Simulation summary

When MgO (P42/mnm, no. 136) is calculated with HSE06+BSE, the Eb (lowest direct exciton) is 0.622 eV and the real part of the complex refractive index at 589 nm with excitonic effects is 1.782. In the lab, MgO (Fm-3m) shows an exciton binding energy of 80 meV and a refractive index of 1.735 (at 589 nm).
When hexagonal BN (at 4 GPa) is calculated with HSE06+BSE, the Eb (lowest direct exciton) is 0.612 eV and the real part of the complex refractive index at 589 nm with excitonic effects is 2.229. Experiment gives BN (hBN, P63/mmc) at ambient pressure an exciton binding energy of 149 meV (single crystal, optical absorption and cathodoluminescence). Experiment gives BN (hexagonal, P63/mmc) at ambient pressure a refractive index of 1.8.
When orthorhombic SiS2 (Ibam, no. 72) (-1.5% uniaxial strain along [010]) is calculated with HSE06+BSE, the Eb (lowest direct exciton) is 0.951 eV and the real part of the complex refractive index at 589 nm with excitonic effects is 2.233.
When xenotime-type LuPO4 (at 8 GPa) is calculated with HSE06+BSE (remark: doubtful), the Eb (lowest direct exciton) is 2.431 eV, the E_opt (first bright exciton) is 6.013 eV and the real part of the complex refractive index at 589 nm with excitonic effects is 1.873. When LuPO4 (I41/amd) at ambient pressure is measured, the refractive index is 1.675 (at 589 nm, in the basal plane).